First-principles data

yttrium scandium indium nitride (YScInN3) (Imm2, #44), (0 1 0) facet, t_film = 9.4 Å; r2SCAN; IP: 3.95 eV
W2Se3Te (P3m1, #156), P substitutional on Te (P(Te)), substituted fraction x = 1/4; HSE03; calculated energy gap between occupied and unoccupied states: 0.000 eV
rock-salt rubidium bromide (Fm-3m, #225), neutral missing Rb atom (v(Rb)), 32-atom host supercell; r2SCAN; calculated maximum gap around the Fermi energy: 4.950 eV; calculated energy gap between occupied and unoccupied states: 0.000 eV; vs experiment: undoped RbBr (rocksalt, Fm-3m): band gap = 7.4 eV
vanadium tungsten nitride (VW2N3) (Amm2, #38), (0 1 0) facet, t_film = 5.7 Å; r2SCAN+SOC; N(E) within ~0.2 eV of EF: 0.572 states/eV per atom
rubidium zinc arsenide (RbZn4As3) (P4/mmm, #123), neutral missing Zn atom (v(Zn)), 32-atom host supercell; r2SCAN; mean radial displacement of the defect's first coordination shell (positive outward): -0.022 Å; maximum atomic displacement in the host lattice: 0.195 Å
In2AlPAs2 (Cm, #8); PBEsol; V/N: 25.3 Å3/atom
PbB2SiO6 (R-3, #148), In substitutional on Pb (In(Pb)), substituted fraction x = 1/4; PBE; unit-cell parameter a: 4.733 Å; c lattice constant: 16.35 Å; mean dopant-site bond length (CN = 6): 2.540 Å; ΔV/V (per-atom volumes): -1.306 %
Si3CGe2 (Cm, #8), neutral missing Si atom (v(Si)) (next to 1 C), 30-atom host supercell; PBEsol (remark: doubtful: the result may have an error that comes from the set-up or the analysis); mean radial displacement of the defect's first coordination shell (positive outward): 0.291 Å
Al4GeO8 (0 0 1) (C2/m, #12), t_film = 22.8 Å; PBE; surface energy σ: 1.40 J m⁻²
Cs3RbWSeO6 (P3, #143); PET-OMat-S+D3(BJ) (machine-learned potential); C44: 3.46 GPa; highest Gamma-point phonon wavenumber of the calculated cell: 867.9 cm^-1; ΔH_mix relative to Cs4WSeO6 (P3) and Rb4WSeO6 (P3): -1.455 meV per atom; Poisson's ratio from the Hill-averaged bulk and shear moduli: 0.362; vL (polycrystal): 2.565 km/s; isotropic aggregate VS: 1.193 km/s
LuSc2F9 (Cmmm), neutral Lu interstitial, 24-atom cell; PBE; cell spin magnetic moment: 1 Bohr magnetons; highest spin magnetic moment among all atomic sites: 0.198 Bohr magnetons
InGaAl2O6 (Cm), Pb substituting for In, 1 in 4; LDA (remark: doubtful: it includes the strain energy of another functional's geometry); energy of substitution: 2.92 eV
Si3Ge3N8 (Pm); PBE; average bond length from Si to its 4 closest atoms: 1.760 Å; average bond length from Ge to its 4 closest atoms: 1.845 Å
Fe2P-type Pd2Ge; PBE; N(E) within ~0.4 eV of EF: 0.246 states/eV per atom
tungsten molybdenum rhenium sulfide (WMo2ReS8) (Pmm2, #25); r2SCAN+D3(BJ); N(E) within ~0.4 eV of EF: 0.245 states/eV per atom
hafnium zirconium titanium nitride (HfZr2TiN4) (P4/mmm, #123), neutral missing Hf atom (v(Hf)), 32-atom host supercell; r2SCAN; N(E) within ~0.4 eV of EF: 0.357 states/eV per atom
WSiC2 (R3m), Ga substituting for Si, 14.3% Ga; revTPSS; N(E) within ~0.4 eV of EF: 0.365 states/eV per atom
cesium potassium chloride (CsK3Cl4) (Pm-3m, #221), neutral missing Cl atom (v(Cl)) (next to 6 K), 32-atom simulation cell, with respect to the elemental phases; SevenNet-l3i5 (machine-learned potential); formation energy: 2.66 eV
purple plague (Al2Au) (Fm-3m, #225), (1 1 1) facet, t_film = 6.9 Å; LDA (remark: doubtful: it includes the strain energy of another functional's geometry); surface energy σ: 1.24 J m⁻²
α-germanium(II) selenide (Pnma, #62), freestanding sheet, 3 layers thick; PBE0@PBE; IP: 5.13 eV; vs experiment: GeSe (orthorhombic (GeS-type, Pnma)): ionisation energy = 5.47 eV (photoemission)
ScAl2N3 (P-3m1), C substituting for N (next to 1 Al and 4 Sc), 1 in 18; PBE; unit-cell parameter a: 3.516 Å; c lattice constant: 12.70 Å; mean dopant-site bond length (CN = 5): 2.140 Å; ΔV/V (per-atom volumes): 0.747 %
D0a TaNi3 (1 0 0), t_film = 4.3 Å; EAM (force field); surface energy σ: 2.08 J m⁻²
hafnium titanate (I4_1md, #109); PBE (remark: doubtful: the cell and its end members may not have kept one structure); ΔH_mix relative to TiO2 (P42/mnm) and HfO2 (P42/mnm): 18.73 meV per atom
α-cristobalite-like carbon dioxide; PBE+D4 (remark: doubtful: it includes the strain energy of another functional's geometry); heat of formation: -0.89 eV per atom